{"formula": "triclinic Au2Zn3F12", "sg": "P-1", "case": "no spin", "xc": "r2SCAN meta-GGA", "mean atomic volume [Å³/atom]": 13.3}
{"formula": "tetragonal NaRbO", "sg": "P4/nmm", "xc": "the RPA on a second structure type (on r2SCAN's orbitals)", "RPA relative energy of the half-Heusler phase [meV per atom]": 166, "abs(E_RPA − E_RPA(half-Heusler)) [meV per atom]": 166}
{"formula": "orthorhombic MgSiAs2 (magnesium silicon arsenide)", "sg": "Pna21", "xc": "r2SCAN+rVV10", "ΔHf [eV atom⁻¹]": -0.41}
{"formula": "MgBe8C3N2", "sg": "P-3m1", "case": "(10-13) surface", "xc": "r2SCAN meta-GGA", "remark": "may be polar", "specific surface energy [J/m^2]": 1.66}
{"formula": "tetragonal Sn5Mn9Nb5Ti", "sg": "I-4", "xc": "r2SCAN meta-GGA", "mean atomic volume [Å³/atom]": 16.7}
{"formula": "AsSe", "sg": "C2/m", "xc": "r2SCAN+rVV10", "ΔHf [eV atom⁻¹]": -0.08, "experiment": "As4Se4 (monoclinic, P21/c): formation enthalpy -154 kJ/mol (298.15 K)"}
{"formula": "orthorhombic SnTi3", "xc": "r2SCAN meta-GGA", "maximum magnetic moment on an individual atom [Bohr magnetons]": 0.95, "magnetization [T]": 0.00, "modulus of the electron spin polarization P(EF) [%]": 0.00, "FM stabilisation energy against the most favourable competing order [meV per magnetic atom]": -89}
{"formula": "monoclinic Cu3IrMn3Te", "sg": "C2/m", "xc": "r2SCAN meta-GGA", "ΔHf [eV atom⁻¹]": 0.06}
{"formula": "(001)-oriented tetragonal Mo2Si surface", "sg": "I4/mcm", "xc": "r2SCAN meta-GGA", "specific surface energy [J/m^2]": 2.92}
{"formula": "cubic RbFr2Sb", "sg": "F-43m", "xc": "r2SCAN+rVV10", "incompressibility [GPa]": 14}
{"formula": "hexagonal Zn11Pd", "sg": "P63/mmc", "xc": "r2SCAN meta-GGA", "net magnetic moment μ [μB/atom]": 0.00}
{"formula": "triclinic SnRhIn6Cu8O16", "sg": "P-1", "xc": "PBEsol+DMFT at 600 K", "proportion of states on the magnetic ions at the poorer edge of the DMFT band gap, defined as 0 if the gap is absent or set by a broad band [%]": 0.00}
{"formula": "monoclinic SrHfS3 (strontium hafnium sulfide)", "sg": "C2/m", "xc": "r2SCAN+rVV10", "net magnetic moment μ [μB/atom]": 0.00}
{"formula": "monoclinic OsTcSb4", "sg": "P2/m", "xc": "r2SCAN meta-GGA", "incompressibility [GPa]": 125}
{"formula": "orthorhombic AlPO4 (aluminum phosphate)", "sg": "Pnma", "xc": "r2SCAN meta-GGA", "mean atomic volume [Å³/atom]": 17.6, "experiment": "AlPO4 (P3121): volume 12.86 Å³/atom (diffraction)"}
{"formula": "triclinic Co3O5Te", "sg": "P1", "xc": "r2SCAN+U+rVV10", "maximum magnetic moment on an individual atom [Bohr magnetons]": 2.62, "magnetization [T]": 0.09, "modulus of the electron spin polarization P(EF) [%]": 35, "FM stabilisation energy against the most favourable competing order [meV per magnetic atom]": -37}